Computed values

An In_Ga center in wurtzite gallium(III) nitride (space group P6_3mc, No. 186) (1 in 18) was studied in PBE, where its unit-cell parameter a equals 3.239 angstrom, its length of lattice vector c equals 5.276 angstrom, its mean dopant–neighbour distance over the 4 closest atoms equals 2.133 angstrom and its volume change per atom equals 1.782 %.
Within PBE+D3(BJ), a nanosheet of tantalum nickel sulfide (space group Cmcm, No. 63) (2 layers) is found to have a cleavage energy of 0.5 J/m2.
A neutral V_Sc center in ordered Sc0.5In0.5N (space group P4/mmm, No. 123) (32-atom cell) was studied in r²SCAN (remark: doubtful: the moment doesn't fit the electron count, so bands are partly filled on this k-mesh), where its theoretical largest gap near EF equals 0.819 eV and its theoretical electronic gap between occupied and empty levels equals 0.000 eV.
The (001) surface of α-elemental tin (8.3 Å film, hydrogen-capped) was studied in revPBE, where its surface energy referenced to the bulk and molecular H2 equals 0.555 J/m2.
ordered PdGe0.5Si0.5 (space group Pm, No. 6) was studied in PBE, where its theoretical Eg equals 0.0 eV.
Within PET-OMat-S+D3(BJ) (machine-learned potential), Hf3N4 (space group Fd-3m) is found to have a formation energy from the elements of -1.8 eV atom⁻¹.
Within PBE, the (10-11) surface of trigonal tellurium (space group P3_121, No. 152) (9.5 Å film) is found to have a mean nearest-neighbour distance of 2.884 angstrom, a height difference between the highest and lowest nuclei in the film of 6.231 angstrom and a shortest interatomic distance d_min of 2.860 angstrom.
A sheet of BiSb3Se2Te4 was studied in PBE (remark: doubtful), where its directional harmonic mean hole mass ⟨1/mh*⟩⁻¹ equals 0.841 m0.
Zr2Ga (space group I4/mcm, No. 140) was studied in LDA, where its electronic density of states near the Fermi level (within about 0.4 eV) equals 1.022 states/eV per atom.
Within LDA, SrCu2As2 (space group I4/mmm, No. 139) is found to have an electronic density of states near the Fermi level (within about 0.4 eV) of 0.355 states/eV per atom.
Within PBE+D4, a sheet of LaI3 (space group R-3) (2 layers) is found to have an EA of 3.7 eV.
Within PBE, a Si_Ge center (site 1 of 2) in YGe2NbO8 (space group I-4, No. 82) (1 in 4) (remark: doubtful: it includes the strain energy of another functional's geometry) is found to have a substitution energy of -3.0 eV.
L12 Fe3Pd (space group Pm-3m, No. 221) was studied in PBE, where its unit-cell parameter a equals 3.737 angstrom, its crystallographic density Dx equals 8.716 g/cm³, its mean nearest-neighbour distance equals 2.643 angstrom and its shortest interatomic distance d_min equals 2.643 angstrom. Measurements on it find a = 3.818 Å (diffraction).
Mg4SnSiGe2O12 (space group P1, No. 1) was studied in rigid-ion Morse (force field), where its average volume per atom equals 11 Å³/atom.
Within r²SCAN, Ga2AsN (space group P-4m2, No. 115) (remark: doubtful: it includes the strain energy of another functional's geometry) is found to have an alloy formation enthalpy from the F-43m parent compounds GaAs and GaN of 343.2 meV per atom.
Within PBE, hexagonal lanthanum(III) oxide is found to have a unit-cell parameter a of 3.940 angstrom, a length of lattice vector c of 6.188 angstrom, a crystallographic density Dx of 6.502 g/cm³, a mean nearest-neighbour distance of 2.444 angstrom and a shortest interatomic distance d_min of 2.370 angstrom. In experiments on it, a = 3.938 Å and the density is 6.51 g/cm³ (hexagonal, X-ray).